Simulation summary

Formula  Symmetry  Case  Method  Remark  Result  experiment
Pt3TeSe3S2  Cm, monoclinic  -  DFT-PBEsol  -  calculated band gap 0.00 eV  -
Hf2SnSSe5  P3m1  -1% biaxial strain in the (0001) plane  rev-vdW-DF2  doubtful: the gap is so narrow that the bands may be inverted  hole mass (harmonic mean over directions) 0.268 m_e  -
ordered Cd0.2Zn0.8Se  I-4m2, tetragonal  -  DFT-HSE06  -  density 5.274 g/cm³; mean distance to the nearest neighbour 2.490 Å; lattice constant a 4.080 Å; lattice constant c 29.09 Å; mean distance from the Cd site to its 4 nearest neighbours 2.635 Å  -
HfPd  P4/nmm, tetragonal  -  DFT-r2SCAN  -  elastic constant C13 115.4 GPa; elastic constant C33 207.6 GPa; elastic constant C44 74.20 GPa; Poisson's ratio (Hill average) 0.325; longitudinal speed of sound in a polycrystal 4.108 km/s; transverse speed of sound in a polycrystal 2.094 km/s  -
NaFeAlH6  P312, trigonal  +0.75% biaxial strain in the (0001) plane  TASK  -  calculated smallest direct gap 1.938 eV  -
Y2W  I4/mmm, tetragonal  at 2 GPa  r2SCAN+SOC  -  density of states within about 0.2 eV of the Fermi level 1.295 states/eV per atom; mean Fermi velocity 3.257 10⁵ m/s  -
TaW3SSe7  P3m1, trigonal  -  GFN1-xTB (tight binding)  -  density of states within about 0.4 eV of the Fermi level 0.326 states/eV per atom  -
rutile NiF2  P42/mnm  -  MACE-MPA-0 (machine-learned potential)  not the ground state  volume 11.3 Å³/atom  volume 11.12 Å³/atom (diffraction)
Au6In  R-3, rhombohedral  -  DFT-PBEsol  -  density of states within about 0.2 eV of the Fermi level 0.339 states/eV per atom  -
Pt5PdCo6  Immm, orthorhombic  +2.4% biaxial strain in the (001) plane  DFT-r2SCAN  -  volume 13.5 Å³/atom  -
CeAg3As2  P-3m1, trigonal  -  r2SCAN+SOC  -  magnetic moment 0.16 μB/atom  -
AlPTe2Se2  P1, triclinic  -  DFT-PBEsol  doubtful  mean electronic relative permittivity 11.05; long-wavelength refractive index (mean over directions) 3.325  -
LuCu2Si  Cmcm, orthorhombic  +2% biaxial strain in the (100) plane  DFT-PBEsol  -  density of states within about 0.2 eV of the Fermi level 0.388 states/eV per atom; energy relative to the unstrained cell 6.276 meV/atom; mean in-plane stress, positive in tension 3.524 GPa  -
mu-Nb6Fe7  R-3m, rhombohedral  -  MS-B86bl  -  density of states within about 0.4 eV of the Fermi level 1.014 states/eV per atom; spin polarisation near the Fermi level -4.30 %; largest spin moment on one atom 1.998 μB  -
CoAuCu4Sn6  P-3m1, trigonal  at 5 GPa  DFT (LDA)  -  density of states within about 0.4 eV of the Fermi level 0.422 states/eV per atom  -
MnNi3Pt  I4mm  -  MACE-MPA-0 (machine-learned potential)  not the ground state  formation energy -0.05 eV/atom  -